Computed values

Compound, Space group, System, Method, Remark, Result, observed
ordered CuBS0.5Se1.5, #1, -, DFT (r2SCAN), -, calculated band gap 1.69 eV, -
NpCl4 (neptunium tetrachloride), #141, -, DFT (PBEsol), -, volume 25.1 Å³ per atom, volume 25.38 Å³/atom (diffraction)
intermetallic Hf6CdBi2, #189, -, DFT (r2SCAN), -, volume 22.6 Å³ per atom, -
intermetallic Hf2WPt, #123, -, DFT (PBEsol), -, elastic Debye temperature 262.9 K, -
Au7Cu, Fmmm, -, vdW-DF2, -, volume 19.6 Å³ per atom, -
intermetallic CrGa, #227, -, DFT (r2SCAN), -, largest spin moment on one atom 3.334 μB, -
C8H6N2O2Te4, P-1, "+3% biaxial strain in the (010) plane, other dimensions held", r2SCAN+D3(BJ)+SOC, doubtful: the gap is so narrow that the bands may be crossed or inverted, calculated band gap 0.11 eV, -
Al2BNP2, Cm, -, SevenNet-l3i5 (machine-learned potential), -, shear modulus (Hill average) 49.84 GPa; Young's modulus (Hill average) 128.5 GPa; Poisson's ratio (Hill average) 0.289; Vickers hardness (empirical estimate) 7.526 GPa; longitudinal speed of sound in a polycrystal 7.673 km/s; transverse speed of sound in a polycrystal 4.179 km/s, -
akimotoite (magnesium metasilicate), -, +1.5% biaxial strain in the (11-20) plane, DFT (r2SCAN), -, calculated smallest direct gap 6.928 eV, "unstrained MgSiO3 (enstatite, Pbca): band gap 8.8 eV (300 K, normal-incidence specular reflectance)"
TaNb2VN4, Pmm2, +1% biaxial strain in the (001) plane, PET-OMAD-S+D3(BJ) (machine-learned potential), -, lowest optical phonon at the zone centre (negative if imaginary) 172.7 cm⁻¹, -
intermetallic Fe5Ga, #123, -, BLYP, -, density of states within about 0.2 eV of the Fermi level 1.087 states/eV per atom; spin polarisation near the Fermi level -20.43 %; largest spin moment on one atom 2.365 μB, -
SrMnF6, P312, -, DFT (PBEsol), without LO-TO splitting, highest zone-center phonon frequency 610 cm⁻¹, -
BaCu2O2 (barium copper oxide), #141, +3% biaxial strain in the (110) plane, DFT (r2SCAN), -, calculated smallest direct gap 1.799 eV, -
intermetallic Au2Cu4Sn3, #12, -, PET-OMAD-S (machine-learned potential), -, shear modulus (Hill average) 26.45 GPa; Young's modulus (Hill average) 72.47 GPa; Poisson's ratio (Hill average) 0.370; longitudinal speed of sound in a polycrystal 3.472 km/s; transverse speed of sound in a polycrystal 1.576 km/s; elastic Debye temperature 204.1 K, -
TiPdGe, Pnma, "-1.5% biaxial strain in the (100) plane, other dimensions held", DFT (r2SCAN), -, reflectance at 589 nm 55.49 %; refractive index at 589 nm 3.331; extinction coefficient at 589 nm 3.343; refractive index at 193 nm 1.659; extinction coefficient at 193 nm 1.965, -
Si3CO8, C2, -, DFT (r2SCAN), -, mean electron effective mass 0.59 electron masses, -